DFT results

We ran WC on Sc₂IrCo [P4/mmm] and found that its calculated energy gap is 0.00 eV.
When La₂Ni₄CuSi₃ [P4̄m2] is calculated with DFT-r2SCAN, the calculated energy gap is 0.00 eV.
When MgPt₂ [Fd3̄m] (constrained to the MgNi₂ lattice) is calculated with LAK, the calculated energy gap is 0.00 eV.
We ran optB88-vdW on La₂RhIn₈ [P4/mmm] (shear strain of +1.5% between the [001] and [110] directions) and found that its calculated energy gap is 0.00 eV.
We ran DFT-HSE06 on Au₃CuInBi [P3m1] and found that its calculated energy gap is 0.00 eV.
We ran LAK on BaVO₃ [Pm3̄m] and found that its calculated energy gap is 0.00 eV.
We ran DFT-r2SCAN on Cu₃Bi [Pmmn] (constrained to the Cu₃Sn lattice) and found that its calculated energy gap is 0.00 eV.
When Ba₂MnNbO₆ [Fm3̄m] (ferromagnetic (111) sheets with alternating magnetization) is calculated with DFT-PBEsol, the calculated energy gap is 0.00 eV.
We ran DFT-r2SCAN on KTlInTiCl6 [R3] (+2% biaxial strain in the (11-20) plane, other dimensions held) and found that its calculated energy gap is 0.68 eV.
We ran DFT-HSE06 on Sr₂UZnO₆ [Fm3̄m] and found that its calculated energy gap is 3.69 eV.
We ran DFT-PBEsol on PbZrO3 [P4mm] (on the lattice of PbSnO3) and found that its calculated energy gap is 2.16 eV.
When FeCo₃Pd [P1̄] (P1̄ ordering, 75% unlike pairs) is calculated with DFT-HSE06, the calculated energy gap is 0.00 eV.
When C₆H₄F₈N₂O₆ [P1̄] (uniaxial [100] strain of -1.5%) is calculated with r2SCAN+rVV10, the calculated energy gap is 4.79 eV.
We ran r2SCAN+D3(BJ) on PbIn2O4 [Fd-3m] (on the lattice of CaIn2O4) and found that its calculated energy gap is 2.55 eV.
We ran DFT-PBEsol on TlGaF₆ [R3̄] (constrained to the InGaF₆ lattice) and found that its calculated energy gap is 2.87 eV.
When PdCu4 [P42/m] (+2.4% biaxial strain in the (001) plane, other dimensions held) is calculated with DFT-PBEsol, the calculated energy gap is 0.00 eV.
When LuAgO2 [P63/mmc] is calculated with HSEsol, the calculated energy gap is 3.60 eV.
When SnZrO₃ [P4mm] (uniaxial [110] strain of -0.5%) is calculated with rSCAN, the calculated energy gap is 1.56 eV.
We ran DFT-HSE06 on SrPbW₂S₈ [I4̄] and found that its calculated energy gap is 1.87 eV.
When Sr₃Sb₂O₈ [R3̄m] ((0001) in-plane biaxial strain of -2%) is calculated with GW (G0W0@r2SCAN), the calculated energy gap is 5.09 eV.
We ran MVS on Fe₃Pt₄Cu [P4/mmm] and found that its calculated energy gap is 0.00 eV.
We ran PBE0 on BaSr₃Zr₄O₁₂ [P4̄2m] ((001) biaxial strain, ε∥ = +1%, ε⊥ = 0) and found that its calculated energy gap is 5.74 eV.
When TaRhCu4 [F-43m] is calculated with DFT-HSE06, the calculated energy gap is 0.00 eV.
We ran HSE03 on TiO [P6̄2m] ((0001) in-plane biaxial strain of -1.5%) and found that its calculated energy gap is 0.00 eV.
When C4H10F4GeS2 [P21/c] (at 6 GPa) is calculated with HISS, the calculated energy gap is 6.60 eV.
When Fe5Si [P-3m1] is calculated with WC, the calculated energy gap is 0.00 eV.
When MnFe₂Cd [P4/mmm] is calculated with HISS, the calculated energy gap is 0.00 eV.
We ran DSH on ZnSe [R3m] and found that its calculated energy gap is 2.89 eV. Experiment gives ZnSe (phase not stated) a band gap of 2.7 eV (300 K, direct; zincblende and wurtzite not distinguished).
When O₂ClF [Cc] is calculated with DD-RSH-CAM, the calculated energy gap is 9.49 eV.
When Ti₃Pd₃Si₂Ge [P6̄] is calculated with DFT-HSE06, the calculated energy gap is 0.00 eV.
When scheelite-type LuVO₄ (uniaxial [110] strain of +3%) is calculated with DSH, the calculated energy gap is 5.07 eV. Measurements on LuVO4 (I41/amd) find an optical gap of 3.76 eV (at an unstated temperature, by optical absorption, on a single crystal).
We ran optB86b-vdW on ordered GeS₁.₅Se₀.₅ [Cm] and found that its calculated energy gap is 1.55 eV.